Simulation summary

orthorhombic perovskite lanthanum scandate by DFT (r2SCAN) -> mean atomic volume 13.4 Å³/atom [measured: volume 13.31 Å³/atom (diffraction)]
Ca2Ge (dicalcium germanide) (Pnma) by MS2 -> E_f -0.61 eV/atom